Calculated properties

Within r²SCAN, MgHfO3 (R32) is found to have an E_f of -3.40 eV/atom.

Ni2RuTi (P4/mmm, tetragonal) was studied in MACE-MPA-0 (machine-learned potential), where its E_f equals -0.37 eV/atom.

Within MS-B86bl, SrPb5Te6 (C2/m) (+1.5% biaxial strain in the (010) plane) is found to have a calculated lowest direct bandgap of 1.159 eV.

Within PET-OMat-S (machine-learned potential), CoCrFePb (F-43m, cubic) is found to have a frequency of the lowest Γ-point optical mode (negative values denote imaginary frequencies) of 170.1 1/cm.

AlGa3NP3 (R3m, rhombohedral) was studied in PBEsol, where its bulk modulus K equals 98 GPa.

Cu2NiSiO4 (P2/m) (+1.6% uniaxial strain along [001], other dimensions held) was studied in LAK, where its calculated E_gap equals 1.68 eV.

Within LDA, Sc3Si (Pm-3m, cubic) is found to have an E_f of -0.44 eV/atom.

Within r²SCAN, As4Be2SiSn (I-4, tetragonal) ((110) biaxial strain, ε = +0.8%) is found to have an energy difference ΔE with respect to the unstrained lattice of 1.426 meV atom⁻¹ and an average in-plane normal stress (+ tensile, − compressive) of 1.363 GPa.

In the lab, MgZn3Te4 (alloy, F-43m) shows a band gap of 2.4 eV (UV-vis-NIR transmittance). Within GW (G₀W₀@PBE), MgZn3Te4 (P3m1) is found to have a calculated lowest direct bandgap of 2.259 eV.

Within PBEsol, La3Sn (Pm-3m) is found to have a highest Γ-point phonon frequency of the simulation cell of 123.0 1/cm, a VRH Poisson's ratio of 0.267, a longitudinal wave velocity of the polycrystalline aggregate of 3.401 km/s, a S-wave velocity of the polycrystalline material of 1.917 km/s and a Debye temperature from elastic constants of 203.8 K.

Within optB86b-vdW, Ir3Re (P63/mmc, hexagonal) (remark: doubtful) is found to have a density of states within about 0.2 eV of the Fermi energy of 0.832 states/eV per atom.

ordered Mg0.75Zn0.25O (R-3m, rhombohedral) (+0.8% strain applied along the [1-100] axis) was studied in PET-MAD-S 1.6+D3(BJ) (machine-learned potential), where its Tr(κL)/3 at room temperature equals 12.89 W/(m K), its phonon thermal conductivity perpendicular to the c-axis at room temperature equals 15.88 W/(m K), its phonon thermal conductivity along the c-axis at room temperature equals 6.907 W/(m K) and its isotopically pure lattice thermal conductivity κ_pure at room temperature, averaged over x, y and z equals 13.51 W/(m K).